First-principles data

r2SCAN+rVV10 predicts that Bi₃Ba₇NaTe₃ (R3, rhombohedral) has an atomic volume of 41 Å³/atom. r2SCAN gives Ba2Sc8Mg3Ir5 (I4/mmm) an atomic volume of 23 Å³/atom. r2SCAN gives PbRh₄FeMn₂ (Pmmn, orthorhombic) an atomic volume of 15 Å³/atom. r2SCAN gives Ga₂Fe₃Ca (P6/mmm, hexagonal) an atomic volume of 16 Å³/atom. PBEsol gives RhAcAsO (P4/nmm, tetragonal) an atomic volume of 19 Å³/atom. r2SCAN gives Hf₈PdSb₄Te₈ (R3̄m, rhombohedral) an atomic volume of 27 Å³/atom. PBEsol gives tetragonal Dy₂Ge₂O₇ an atomic volume of 13 Å³/atom. r2SCAN+rVV10 predicts that W2N3 (P63/mmc) has an atomic volume of 11 Å³/atom. PBEsol predicts that RuPrSi (P4/nmm, tetragonal) has an atomic volume of 20 Å³/atom. When RuPrSi (P4/nmm) is measured, the volume is 20.15 Å³/atom (diffraction). r2SCAN gives Al₄Cu₃RbO₈ (R3̄m, rhombohedral) an atomic volume of 10 Å³/atom. r2SCAN predicts that ZnAl2GeAs4 (P-42m) has an atomic volume of 23 Å³/atom. r2SCAN+rVV10 predicts that InBi₃Te₆ (R3m, rhombohedral) has an atomic volume of 34 Å³/atom. r2SCAN predicts that Hf2N2Te (P42/nmc) has an atomic volume of 19 Å³/atom. r2SCANh gives Ca11ZrC24 (C2/m) an atomic volume of 16 Å³/atom. r2SCAN gives AlPt₃Fe₂ (Pmmm, orthorhombic) an atomic volume of 14 Å³/atom. r2SCAN+rVV10 gives Mo7Sb8S14 (P3) an atomic volume of 24 Å³/atom.